compound & space group & case & functional & result & experiment \\
\hline
rhombohedral barium metatitanate & - & +1.6% equibiaxial strain in (0001) & GGA-PBE & cell length a 5.831 Å; cell length c 7.061 Å; calculated density 5.588 g/cm³; average nearest-neighbor distance 2.052 Å; shortest Ti nearest-neighbour distance 1.865 Å; maximum first-shell Ti–neighbour separation r$_{max}$ 1.865 Å & unstrained BaTiO3 (rhombohedral, R3m): a = 5.656, c = 6.951 Å (hexagonal axes); unstrained BaTiO3 (tetragonal, P4mm): density 5.9988 g/cm³ (single crystal, 298 K) \\
indium monoantimonide-I & - & external pressure of 8 GPa & GGA-PBE & cell length a 6.313 Å; calculated density 6.245 g/cm³; average nearest-neighbor distance 2.734 Å; shortest In nearest-neighbour distance 2.734 Å; maximum first-shell In–neighbour separation r$_{max}$ 2.734 Å; volumetric strain -14.06 % & InSb (F-43m) at ambient pressure: density 5.78 g/cm³ (300 K); InSb (zincblende, F-43m) at ambient pressure: a = 6.479 Å \\
LuY$_3$O$_6$ & #146 & - & GGA-PBE & cell length a 5.763 Å; cell length c 15.12 Å; calculated density 6.160 g/cm³; average nearest-neighbor distance 2.224 Å; shortest Y nearest-neighbour distance 2.231 Å; maximum first-shell Y–neighbour separation r$_{max}$ 2.361 Å & - \\
Ni$_3$Pd$_3$GeSi$_2$ & #174 & external pressure of 12 GPa & GGA-PBEsol & cell length a 6.048 Å; cell length c 3.397 Å; calculated density 9.632 g/cm³; average nearest-neighbor distance 2.330 Å; shortest Ni nearest-neighbour distance 2.275 Å; maximum first-shell Ni–neighbour separation r$_{max}$ 2.313 Å & - \\
MoGa4 & Immm & - & GGA-PBEsol & cell length a 3.852 Å; unit cell dimension b 5.916 Å; cell length c 7.392 Å; calculated density 7.389 g/cm³; average nearest-neighbor distance 2.442 Å; shortest Mo nearest-neighbour distance 2.820 Å & - \\
VTi$_2$ZrC$_4$ & #47 & -1.2% equibiaxial strain in (001) & GGA-PBE & cell length a 3.061 Å; unit cell dimension b 4.358 Å; cell length c 6.255 Å; calculated density 5.690 g/cm³; average nearest-neighbor distance 2.140 Å; shortest Ti nearest-neighbour distance 2.152 Å & - \\
ZnCu$_2$Ni & #123 & +1.6% strain applied along the [110] axis & GGA-PBE & cell length a 3.637 Å; cell length c 3.670 Å; calculated density 8.594 g/cm³; average nearest-neighbor distance 2.552 Å; shortest Cu nearest-neighbour distance 2.552 Å; maximum first-shell Cu–neighbour separation r$_{max}$ 2.591 Å & unstrained ZnCu2Ni (P4/mmm): a = 3.635, c = 3.635 Å \\
AlRuNb$_4$C$_2$ & #164 & - & r²SCAN & cell length a 3.087 Å; cell length c 27.48 Å; calculated density 7.671 g/cm³; average nearest-neighbor distance 2.337 Å; shortest C nearest-neighbour distance 2.179 Å; maximum first-shell C–neighbour separation r$_{max}$ 2.184 Å & - \\
PdSe$_2$ (palladium diselenide) & #205 & - & rVV10 & cell length a 6.336 Å; calculated density 6.905 g/cm³; average nearest-neighbor distance 2.528 Å & PdSe2 (distorted pyrite-type orthorhombic, Pbca): density 6.77 g/cm³ \\
NiPdPt$_2$Ge$_4$ & #6 & external pressure of 4.5 GPa & GGA-PBE & cell length a 5.642 Å; unit cell dimension b 3.620 Å; cell length c 6.088 Å; calculated density 11.30 g/cm³; average nearest-neighbor distance 2.450 Å; shortest Ge nearest-neighbour distance 2.421 Å & - \\
In$_2$EuSi$_2$ & #99 & - & GGA-PBEsol & cell length a 4.378 Å; cell length c 7.120 Å; calculated density 5.328 g/cm³; average nearest-neighbor distance 2.790 Å; shortest Si nearest-neighbour distance 2.681 Å; maximum first-shell Si–neighbour separation r$_{max}$ 3.167 Å & - \\
HfSn3Se8 & Cmmm & - & GGA-PBEsol & cell length a 10.35 Å; unit cell dimension b 11.22 Å; cell length c 5.208 Å; calculated density 6.404 g/cm³; average nearest-neighbor distance 2.784 Å; shortest Se nearest-neighbour distance 2.616 Å & - \\
ordered W$_{0.5}$Mo$_{0.5}$S$_2$ & #164 & - & PBE+D3(BJ) & cell length a 3.151 Å; cell length c 24.20 Å; calculated density 6.512 g/cm³; average nearest-neighbor distance 2.404 Å & - \\
SnPb5C4Ge2 & P3m1 & - & GGA-PBEsol & cell length a 3.650 Å; cell length c 22.21 Å; calculated density 8.733 g/cm³; average nearest-neighbor distance 2.402 Å; shortest Ge nearest-neighbour distance 2.799 Å; maximum first-shell Ge–neighbour separation r$_{max}$ 3.141 Å & - \\
HfAl$_2$BaO$_6$ & #123 & - & GGA-PBEsol & cell length a 3.736 Å; cell length c 7.440 Å; calculated density 7.447 g/cm³; average nearest-neighbor distance 1.992 Å & - \\
27R-carborundum & - & - & GGA-PBEsol & cell length a 3.080 Å; cell length c 68.03 Å; calculated density 3.216 g/cm³; average nearest-neighbor distance 1.886 Å; shortest C nearest-neighbour distance 1.885 Å; maximum first-shell C–neighbour separation r$_{max}$ 1.895 Å & a = 3.08, c = 68 Å (27R), density 3.21 g/cm³ (27R) \\
Al2O3 & Pna21 & +1.2% biaxial strain in the (010) plane & r²SCAN & cell length a 4.892 Å; unit cell dimension b 8.231 Å; cell length c 9.039 Å; calculated density 3.722 g/cm³; average nearest-neighbor distance 1.802 Å; shortest Al nearest-neighbour distance 1.749 Å & Al2O3 (Pna21): a = 4.844, b = 8.33, c = 8.955 Å (diffraction, on the paper's own axes); unstrained Al2O3 (κ, Pna21): density 3.72 g/cm³ \\
gamma-copper monobromide & - & -1% equibiaxial strain in (111) & GGA-PBE & cell length a 5.700 Å; calculated density 5.146 g/cm³; average nearest-neighbor distance 2.464 Å; shortest Cu nearest-neighbour distance 2.464 Å; maximum first-shell Cu–neighbour separation r$_{max}$ 2.470 Å & unstrained CuBr (cubic, F-43m): a = 5.68 Å; unstrained CuBr (zincblende, F-43m): density 5.169 g/cm³ (single crystal, 300 K, X-ray density) \\
W$_3$NbS$_8$ & - & nanosheet, uniaxial Δa/a$_0$ = +1.2%, with a the shortest lattice vector & GGA-PBEsol & cell length a 3.233 Å; unit cell dimension b 11.04 Å; average nearest-neighbor distance 2.400 Å; thickness d from the bottommost to the topmost atom 3.121 Å; shortest Nb nearest-neighbour distance 2.437 Å; maximum first-shell Nb–neighbour separation r$_{max}$ 2.464 Å & - \\
GeSi2C2Sn & P3m1 & - & GGA-PBEsol & cell length a 3.489 Å; cell length c 8.763 Å; calculated density 4.880 g/cm³; average nearest-neighbor distance 1.995 Å & - \\
Ga3AlN3P & Cm & -3% uniaxial strain along [001] & GGA-PBEsol & cell length a 12.25 Å; unit cell dimension b 3.365 Å; cell length c 5.575 Å; calculated density 4.962 g/cm³; average nearest-neighbor distance 1.986 Å; shortest Al nearest-neighbour distance 1.925 Å & - \\
high-temperature tetragonal lanthanum copper oxide & - & +2% strain applied along the [001] axis & r²SCAN & cell length a 3.762 Å; cell length c 13.43 Å; calculated density 7.083 g/cm³; average nearest-neighbor distance 2.154 Å; shortest La nearest-neighbour distance 2.359 Å; maximum first-shell La–neighbour separation r$_{max}$ 2.359 Å & unstrained La2CuO4 (Cmce): density 7.03 g/cm³ (single crystal, annealed in N2); unstrained La2CuO4 (K2NiF4 type, I4/mmm): a = 3.77, c = 13.25 Å \\
Cu$_3$Se$_2$Te & #156 & - & GGA-PBEsol & cell length a 3.969 Å; cell length c 17.89 Å; calculated density 6.479 g/cm³; average nearest-neighbor distance 2.424 Å; shortest Cu nearest-neighbour distance 2.355 Å; maximum first-shell Cu–neighbour separation r$_{max}$ 2.682 Å & - \\
TiCu$_2$MgO$_4$ & #12 & +2% equibiaxial strain in (100) & GGA-PBE & cell length a 11.53 Å; unit cell dimension b 3.122 Å; cell length c 5.438 Å; calculated density 4.530 g/cm³; average nearest-neighbor distance 1.891 Å; shortest O nearest-neighbour distance 1.842 Å & - \\